GeSi2 (Imm2), (001) in-plane biaxial strain of +1.6%, no out-of-plane cell relaxation; HSE06@PBE; calculated bandgap energy 0.95 eV
Ge2SnMgO4 (P4mm); GW (G0W0@PBE); calculated bandgap energy 2.19 eV
scheelite-type calcium molybdenum oxide (I4_1/a); SCAN; calculated bandgap energy 3.74 eV; vs observed: band gap = 3.79 eV (tetragonal scheelite, powder, UV-vis diffuse reflectance)
NaYAsBr (P4/mmm), biaxial ε∥ = -2%, (001) plane; GGA-PBEsol; calculated bandgap energy 0.00 eV
Hg3Li (P63/mmc), on the lattice of Hg3Ga; r²SCAN; calculated bandgap energy 0.00 eV; vs observed: unstrained Hg3Li (DO_19, P63/mmc): band gap = 0 eV (a metal, no gap)
Hf3TaTi2N6 (C2/m), -4.5% biaxial strain in the (001) plane, other dimensions held; r²SCAN; calculated bandgap energy 0.00 eV
Mg2Al5 (I4/mmm), uniaxially strained by +2.4% along [110]; r²SCAN; calculated bandgap energy 0.00 eV
Sn2GeSi (P-4m2), biaxial ε∥ = +0.5%, (001) plane; r2SCAN+rVV10; calculated bandgap energy 0.23 eV
MoSeTe (Pm), uniaxially strained by +1.5% along [001]; HSE06@PBE; calculated bandgap energy 1.22 eV
rubidium aluminate (RbAlO2) (Fd-3m); HSE06@PBE; calculated bandgap energy 5.11 eV
211 MAX phase vanadium aluminium carbide, uniaxially strained by +1.2% along [11-20]; LAK; calculated bandgap energy 0.00 eV; vs observed: unstrained V2AlC (MAX phase, P63/mmc): band gap = 0 eV (a metal, no gap)
In2PSb (R3m); DFT-LDA; calculated bandgap energy 0.00 eV
Ca3SnI8 (P3m1), on the lattice of Pb3SnI8; r²SCAN; calculated bandgap energy 2.36 eV
Mg2GeSiO6 (Cc); WC; calculated bandgap energy 3.29 eV
CuPt-type InGaAs2, (0001) in-plane biaxial strain of +1%, no out-of-plane cell relaxation; GGA-PBE; calculated bandgap energy 0.00 eV; vs observed: Ga0.5In0.5As (alloy, F-43m): band gap = 0.72 eV (polycrystal, 300 K, direct, n = 5e16 to 2.5e18 cm-3, photoconductivity)
W2Nb2Se7Te (Pm), (001) in-plane biaxial strain of +3%, no out-of-plane cell relaxation; r2SCAN+D3(BJ); calculated bandgap energy 0.00 eV